Computed values

| Compound | Space group | Method | Remark | Result | experiment |
|---|---|---|---|---|---|
| KNaB2O4 | C2, monoclinic | HSE06 | without LO-TO splitting | highest zone-center phonon frequency 1579 cm-1 | - |
| CaGaSiN3 | Cm, monoclinic | HSE06 | - | theoretical least direct gap 4.82 eV; density 4.14 g/cm³ | - |
| LiSc3Al3Ge2 | P-62m, hexagonal | PBEsol | - | volume 17.2 Å³/atom | - |
| CsMgP | P4/nmm, tetragonal | r2SCAN+rVV10, averaged at 300 K | - | mean hole mass 1.05 mₑ | - |
| Zn2SeS | P-4m2 | r²SCAN | - | net magnetic moment 0.00 μB/atom | - |
| SrZn2N2 | P-3m1, trigonal | HSE06 | - | theoretical band gap 1.72 eV | band gap = 1.6 eV (powder) |
| Tl2I4O3 | P-1, triclinic | r2SCAN+rVV10 | - | theoretical band gap 0.90 eV | - |
| Pt2TlSb | P-6m2 | r²SCAN | - | phonon-limited resistivity at 300 K along the best direction 9.14 μΩ cm; ratio of the highest to the lowest resistivity by direction 2.93; phonon-limited resistivity at 77 K by Ziman's formula in r2SCAN 2.49 μΩ cm; rise of the phonon-limited resistivity with temperature at 300 K in r2SCAN 0.343 % per K; Drude lifetime of the electrons at 300 K in r2SCAN 9.2 fs; plasma energy in r2SCAN 6.73 eV | - |
| K2TeS2 | Imm2, orthorhombic | r2SCAN+rVV10 | without LO-TO splitting | highest zone-center phonon frequency 289 cm-1 | - |
| BaCu2Sb2 | I4/mmm, tetragonal | r²SCAN | - | density 6.96 g/cm³; energy above competing phases 36 meV/atom; cohesive energy 3.50 eV/atom; states at Fermi level 0.35 per eV per atom | - |
| NaCuHfSe3 | Cmcm, orthorhombic | a calculation of effective masses (r2SCAN on HSE06's structure, without spin-orbit coupling) | - | hole mass in the lightest direction 0.22 mₑ; hole mass in the heaviest direction 39.65 mₑ; holes' distance to the next band at their edge 0.29 eV; electrons' least distance to the next band, among the states near their edge 0.01 eV; holes' least distance to the next band, among the states near their edge 0.22 eV; mean mass of the heavier carrier in r2SCAN 0.55 mₑ | - |
| Li4RhGe | Immm, orthorhombic | r²SCAN | - | formation energy -0.36 eV/atom | - |
| HgBeCl3 | C2/m, monoclinic | r2SCAN+rVV10 | - | density 4.38 g/cm³; energy above competing phases 34 meV/atom; cohesive energy 3.00 eV/atom | - |
| LiNb(BO3)2 | R-3 | r²SCAN | - | net magnetic moment 0.00 μB/atom | - |
| RbKNa2Br4 | R-3m, rhombohedral | r2SCAN+rVV10 | - | binding energy of the lowest exciton with the ions' screening 0.4237 eV; radius of the lowest exciton with the ions' screening 4.7 Å; share by which the ions weaken the lowest exciton's binding 30 %; phonon energy under which nine tenths of the ions' screening lies 23 meV | - |
| TlVOF4 | P2_1/c, monoclinic | r2SCAN+rVV10 | - | net magnetic moment 0.00 μB/atom | - |